Simulation summary

ilmenite-type ZnSnO3 (R-3, no. 148) / HSE06 hybrid DFT / calculated bandgap: 3.3 eV [lab value: band gap 3.7 eV (powder, optical absorption)]
Cs2N3I (P4/mbm, no. 127) / TASK / calculated bandgap: 5.8 eV
CrFe6Ni7 (P4/mmm, no. 123), at a pressure of 1.5 GPa / r2SCAN meta-GGA / calculated bandgap: 0.0 eV
WAs (P4/nmm, no. 129), in the unit cell of WSi / DFT (PBEsol) / calculated bandgap: 0.0 eV
B19 TiPt (Pmma, no. 51) / r²SCAN-L / calculated bandgap: 0.0 eV
TiMoAs2 (Pmc21) / HSE06 hybrid DFT / calculated bandgap: 0.0 eV
Zr3Co2PdAl3 (P-62m, no. 189) / HSEsol / calculated bandgap: 0.0 eV
Ag2MgZrSeS3 (Pm) / HSE06 hybrid DFT / calculated bandgap: 1.7 eV
Ga7AlAs2Sb6 (R3m, no. 160) / HSE06 hybrid DFT / calculated bandgap: 0.2 eV
HfSnO4 (P-4m2, no. 115), at a pressure of 9 GPa / r2SCAN meta-GGA / calculated bandgap: 2.8 eV
Sr3CdSb2O9 (P-3m1, no. 164), in the unit cell of Sr3ZnSb2O9 / r2SCAN meta-GGA / calculated bandgap: 1.7 eV
Sn3STe5 (P3m1, no. 156) / DFT-LDA / calculated bandgap: 0.0 eV
hexagonal La2O3 (P-3m1), +5.4% shear strain between [11-20] and [1-100] / TPSS / calculated bandgap: 3.9 eV [lab value: unstrained La2O3 (P-3m1): band gap 5.7 eV]
cubic Laves phase ScCo2, magnetic ordering: ferromagnetic / DFT (PBEsol) / calculated bandgap: 0.0 eV [lab value: ScCo2 (MgCu2 type, Fd-3m): band gap 0 eV (a metal, no gap)]
Sb2Se2Te (R3m, no. 160) / r²SCAN+D4 / calculated bandgap: 0.6 eV
TlPbGeO3F (P-6m2, no. 187), at a pressure of 10 GPa / r2SCAN meta-GGA / calculated bandgap: 2.0 eV